{"compound": "SnMo₆S₈", "space_group": "#148", "method": "hybrid DFT (HSE06)", "calculated VBM–CBM gap [eV]": 0.0, "measured": "band gap = 0 eV (a metal, no gap)"}
{"compound": "vacancy-ordered double perovskite Cs₂TeCl₆", "space_group": "#225", "method": "DFT (r2SCAN)", "mass density [g/cc]": 3.41, "energy relative to the most stable decomposition products [meV per atom]": -95, "cohesion energy [eV per atom]": 2.80, "measured": "density = 3.5 g/cm³"}
{"compound": "RbKHfO₂(O₂)", "space_group": "#15", "method": "DFT (r2SCAN)", "net spin moment [μB per atom]": 0.0}
{"compound": "ZnSO₄", "space_group": "#33", "method": "derived from a search for surface states (r2SCAN)", "remark": "may differ on a face or cut of like energy", "surface band gap as a percentage of the bulk gap at the semi-local level [%]": 94}
{"compound": "Ta₂Co₂GaSb", "space_group": "#115", "system": "(101) facet, NM calculation", "method": "r2SCAN+rVV10", "remark": "may be polar", "specific surface energy [J/m2]": 2.5}
{"compound": "CaGa₄O₇", "space_group": "#15", "system": "(100) facet", "method": "DFT (r2SCAN)", "specific surface energy [J/m2]": 1.2}
{"compound": "Fe9Ga", "space_group": "P4/m", "system": "(101) surface", "method": "DFT (r2SCAN)", "specific surface energy [J/m2]": 2.4}
{"compound": "YAgBr2Cl2", "space_group": "Cmmm", "method": "HSEsol", "calculated smallest direct gap [eV]": 3.50, "mass density [g/cc]": 4.05, "energy relative to the most stable decomposition products [meV per atom]": 41}